Calculated properties

## lead fluosilicate in No. 148
HSE06@PBE results
calculated band gap E_g: 7.2 eV

## AsB3O6 in No. 5, uniaxial strain ∥ [001]: +3%
LDA results
CBM effective mass: 1.34 m_0

## wurtzite cadmium(II) sulfide
PBE0 results
calculated band gap E_g: 2.8 eV
expt.: band gap 2.4 eV (greenockite)

## ZrMoNi6 in Pmm2
GGA-PBEsol results
remark: doubtful: it includes the strain energy of another functional's geometry
formation enthalpy: -0.3 eV/atom

## La2CoHfO6 in Fm-3m
GGA-PBE results
remark: not the ground state; doubtful: the run may have ended in a false, metastable or unconverged electronic or spin state
formation enthalpy: -2.7 eV/atom

## Ga3AlAs4 in P-4m2, +2% biaxial strain in the (001) plane
GFN1-xTB (tight binding) results
strain-induced change in total energy: 4.222 meV per atom
⟨σ_∥⟩ (tension positive): 1.410 GPa

## AlGa3P4 in No. 215, +1.5% isotropic strain within the (001) plane
HSE06@PBE results
calculated minimum direct band gap: 2.100 eV

## Ga4TeSeS2 in No. 156, uniaxial strain ∥ [1-100]: +2%
optB88-vdW results
calculated band gap E_g: 0.0 eV

## PdPtS2 in No. 164
MACE-MPA-0 (machine-learned potential) results
remark: without LO-TO splitting
highest-frequency Γ mode without LO–TO splitting: 219 cm^-1

## lonsdaleite (carbon) in No. 194, -3% isotropic strain within the (10-10) plane
AIREBO (force field) results
strain-induced change in total energy: 46.96 meV per atom
⟨σ_∥⟩ (tension positive): -47.96 GPa

## potassium triselenide in No. 62
PET-OMAD-S (machine-learned potential) results
formation enthalpy: -0.8 eV/atom

## Y2SSe2 in No. 187, +2% biaxial strain parallel to (0001), zero out-of-plane strain
HSE06@PBE results
calculated band gap E_g: 1.9 eV

## Pb2HfSnO6 in No. 25
mBJ results
harmonic average of the effective mass of holes over crystal directions: 0.764 m_0

## Nb3Ru2Al7 in No. 69, -1.5% isotropic strain within the (100) plane
GGA-PBEsol results
mean density of states in a window of roughly ±0.4 eV centred on E_F: 0.690 states/eV per atom
strain-induced change in total energy: 6.941 meV per atom
⟨σ_∥⟩ (tension positive): -4.677 GPa

## cubic lead titanium oxide, starting symmetry: Pmmm
WC results
remark: doubtful: it includes the strain energy of another functional's geometry
formation enthalpy: -2.4 eV/atom
expt.: PbTiO3 (macedonite, P4mm): formation enthalpy -1198.7 kJ/mol (298.15 K)

## SnWO5 in No. 26
GGA-PBEsol results
formation enthalpy: -1.8 eV/atom

## In3P2Sb in No. 119, under 4.5 GPa pressure
SevenNet-l3i5 (machine-learned potential) results
average volume per atom: 27 A^3/atom

## Ti4SSeTe6, sheet
GGA-PBE results
vacuum work function: 4.9 eV

## GeSiO4 in No. 65, +3% biaxial strain parallel to (001), zero out-of-plane strain
PBE0@PBE results
calculated minimum direct band gap: 5.129 eV

## GeSiC2 in No. 187, uniaxial strain ∥ [0001]: -1%
HSE06@PBE results
calculated minimum direct band gap: 2.303 eV

## KNaPt4Se3S3 in No. 8, +0.8% isotropic strain within the (001) plane
GGA-PBE results
lattice parameter along the a axis: 12.81 Å
lattice parameter b: 7.381 Å
unit-cell edge length c: 7.569 Å
ρ: 6.673 g/cm^3
average distance from each atom to its closest neighbor: 2.519 Å
minimum first-shell distance around Na: 3.050 Å

## Ge2Si in No. 31
MACE-MPA-0 (machine-learned potential) results
average volume per atom: 22 A^3/atom

## La2YLuO6 in No. 156
SevenNet-l3i5 (machine-learned potential) results
average volume per atom: 15 A^3/atom

## InGaO3 in No. 8, +3% isotropic strain within the (100) plane
MACE-MPA-0 (machine-learned potential) results
strain-induced change in total energy: 10.99 meV per atom
⟨σ_∥⟩ (tension positive): 4.426 GPa

## HfSnS3O in No. 8, uniaxial strain ∥ [010]: +2.4%
HSE06@PBE results
calculated band gap E_g: 1.4 eV

## WNbAlC in No. 164
GGA-PBEsol results
formation enthalpy: -0.3 eV/atom

## MoReS4 in No. 187
rSCAN results
mean density of states in a window of roughly ±0.2 eV centred on E_F: 0.557 states/eV per atom

## iridium
GGA-PBE results
average volume per atom: 14 A^3/atom
expt.: volume 14.15 Å³/atom (diffraction)

## BaHfN2 in No. 160, +2.4% isotropic strain within the (0001) plane
GGA-PBEsol results
static dielectric constant ε_0: 13

## BiRuAl2S6 in R3, at 5 GPa
r²SCAN results
mean density of states in a window of roughly ±0.2 eV centred on E_F: 0.454 states/eV per atom

## HfZr2O6 in No. 71
LDA results
lattice parameter along the a axis: 3.548 Å
lattice parameter b: 5.018 Å
unit-cell edge length c: 10.64 Å
ρ: 8.009 g/cm^3
average distance from each atom to its closest neighbor: 2.165 Å
minimum first-shell distance around Hf: 2.160 Å

## BiRuLa2O6 in No. 146, under 10 GPa pressure
GGA-PBE results
net magnetization: 0.1 μ_B/atom